First-principles data

We ran DFT-r2SCAN on tetragonal MoWN in P4/nmm (using the VMoN cell parameters) (remark: without LO-TO splitting) and found that its highest-frequency Γ mode without LO–TO splitting is 597 cm-1.

We ran PET-OMat-S (machine-learned potential) on cubic LaCd4Ba in F-43m and found that its frequency of the lowest Γ-point optical mode (negative values denote imaginary frequencies) is 57.46 cm-1.

We ran DFT-PBEsol on orthorhombic BiGa2SbO8 in Cmmm (remark: doubtful: differences from other cells or methods may come from unequal k-meshes, smearings or other settings; without LO-TO splitting) and found that its highest-frequency Γ mode without LO–TO splitting is 728 cm-1.

Experiment gives AlNi (Pm-3m) a volume of 11.96 Å³/atom (diffraction). We ran DFT-r2SCAN on AlNi in R-3m and found that its cell volume per atom is 12.2 Å³ per atom.

We ran DFT-PBEsol on rhombohedral K4SeTe in R-3m and found that its bulk modulus is 16 GPa.

We ran PET-OMat-S (machine-learned potential) on tetragonal Al2InIr3 in P4/mmm (remark: without LO-TO splitting) and found that its highest-frequency Γ mode without LO–TO splitting is 400 cm-1.

When rhombohedral Bi2LaNaO6 in R3 is calculated with DFT-HSE06, the calculated minimum direct band gap is 2.141 eV and the directionally averaged hole effective mass (harmonic mean) is 0.967 m_e.

When triclinic Cd6TeS5 in P1 is calculated with DFT-r2SCAN, the formation energy from the elements is -0.67 eV per atom.